Simulation summary

tetragonal bismuth oxychloride in No. 129 by PBE+D3(BJ) => cell parameter a 3.902 angstrom, cell parameter along the c axis 7.350 angstrom, mass per unit volume 7.730 g cm⁻³, average nearest-neighbor distance 2.572 angstrom, distance from oxygen to the closest atom in its first coordination shell 2.328 angstrom, longest center-to-vertex distance in the O coordination polyhedron 2.328 angstrom [measured: a = 3.892, c = 7.376 Å (tetragonal, powder, XRD), density = 7.72 g/cm³ (bismoclite)]
spinel CdAl2O4 in Fd-3m by PBEsol => cell parameter a 8.394 angstrom, mass per unit volume 5.175 g cm⁻³, average nearest-neighbor distance 1.968 angstrom
CaSrHf2O6 in P4/mmm, at 12 GPa by LDA => cell parameter a 3.978 angstrom, cell parameter along the c axis 7.955 angstrom, mass per unit volume 7.659 g cm⁻³, average nearest-neighbor distance 2.149 angstrom
tetragonal Zr2Ni intermetallic in No. 140, +1.2% (001) biaxial strain by LDA => cell parameter a 6.444 angstrom, cell parameter along the c axis 5.025 angstrom, mass per unit volume 7.676 g cm⁻³, average nearest-neighbor distance 2.652 angstrom, distance from zirconium to the closest atom in its first coordination shell 2.721 angstrom, longest center-to-vertex distance in the Zr coordination polyhedron 3.414 angstrom [measured: unstrained Zr2Ni (I4/mcm): density = 7.234 g/cm³ (single crystal, 293 K); unstrained Zr2Ni (I4/mcm): a = 6.509, c = 5.259 Å (303 K, powder XRD)]
monoclinic Cs2AlGaS4 (cesium aluminum gallium sulfide) in No. 5, -1.2% (001) biaxial strain by r2SCAN => cell parameter a 7.429 angstrom, unit-cell edge length b 12.22 angstrom, cell parameter along the c axis 5.853 angstrom, mass per unit volume 3.312 g cm⁻³, average nearest-neighbor distance 2.608 angstrom, distance from aluminum to the closest atom in its first coordination shell 2.256 angstrom
ZrSnS2Se2 in C2, +3% uniaxial strain along [010] by PBE => cell parameter a 8.528 angstrom, unit-cell edge length b 10.86 angstrom, cell parameter along the c axis 5.984 angstrom, mass per unit volume 3.623 g cm⁻³, average nearest-neighbor distance 2.468 angstrom, distance from selenium to the closest atom in its first coordination shell 2.556 angstrom
RbAlPBr in Cc by PBEsol => cell parameter a 7.606 angstrom, unit-cell edge length b 12.03 angstrom, cell parameter along the c axis 5.903 angstrom, mass per unit volume 2.976 g cm⁻³, average nearest-neighbor distance 2.650 angstrom, interaxial angle β in the conventional cell 112.7 °
orthorhombic In2Ga2P3Sb in No. 38 by PBEsol => cell parameter a 4.085 angstrom, unit-cell edge length b 8.257 angstrom, cell parameter along the c axis 11.73 angstrom, mass per unit volume 4.902 g cm⁻³, average nearest-neighbor distance 2.463 angstrom
rhombohedral Li4PCl in No. 166 by PBEsol => cell parameter a 4.183 angstrom, cell parameter along the c axis 21.07 angstrom, mass per unit volume 1.469 g cm⁻³, average nearest-neighbor distance 2.434 angstrom, distance from chlorine to the closest atom in its first coordination shell 2.685 angstrom, longest center-to-vertex distance in the Cl coordination polyhedron 2.685 angstrom
tetragonal BaCaHfTiO6 in No. 82, at a pressure of 2.5 GPa by LDA => cell parameter a 5.524 angstrom, cell parameter along the c axis 8.012 angstrom, mass per unit volume 6.788 g cm⁻³, average nearest-neighbor distance 2.079 angstrom, distance from titanium to the closest atom in its first coordination shell 1.946 angstrom, longest center-to-vertex distance in the Ti coordination polyhedron 1.957 angstrom
monoclinic Ge5C7 in No. 8, -0.75% (010) biaxial strain by r2SCAN => cell parameter a 13.37 angstrom, unit-cell edge length b 2.866 angstrom, cell parameter along the c axis 7.754 angstrom, mass per unit volume 5.083 g cm⁻³, average nearest-neighbor distance 1.753 angstrom, distance from carbon to the closest atom in its first coordination shell 1.339 angstrom
rhombohedral MgCdTe2 (magnesium cadmium telluride) in No. 160 by PBE => cell parameter a 4.635 angstrom, cell parameter along the c axis 22.64 angstrom, mass per unit volume 4.635 g cm⁻³, average nearest-neighbor distance 2.827 angstrom
trigonal Ta4CN in No. 157 by PBEsol => cell parameter a 5.312 angstrom, cell parameter along the c axis 9.805 angstrom, mass per unit volume 15.59 g cm⁻³, average nearest-neighbor distance 2.151 angstrom, distance from nitrogen to the closest atom in its first coordination shell 2.141 angstrom, longest center-to-vertex distance in the N coordination polyhedron 2.164 angstrom
orthorhombic germanium dioxide in No. 20 by PBEsol => cell parameter a 5.033 angstrom, unit-cell edge length b 9.030 angstrom, cell parameter along the c axis 8.621 angstrom, mass per unit volume 3.547 g cm⁻³, average nearest-neighbor distance 1.739 angstrom, distance from oxygen to the closest atom in its first coordination shell 1.726 angstrom [measured: GeO2 (amorphous, vitreous): density = 3.637 g/cm³ (298 K)]
monoclinic SnGe2Si3N8 in No. 6 by PBE => cell parameter a 7.858 angstrom, unit-cell edge length b 3.068 angstrom, cell parameter along the c axis 7.995 angstrom, mass per unit volume 4.490 g cm⁻³, average nearest-neighbor distance 1.792 angstrom, interaxial angle β in the conventional cell 118.0 °
rhombohedral TiSnSi8C10 in No. 160 by PBEsol => cell parameter a 3.144 angstrom, cell parameter along the c axis 77.80 angstrom, mass per unit volume 3.824 g cm⁻³, average nearest-neighbor distance 1.901 angstrom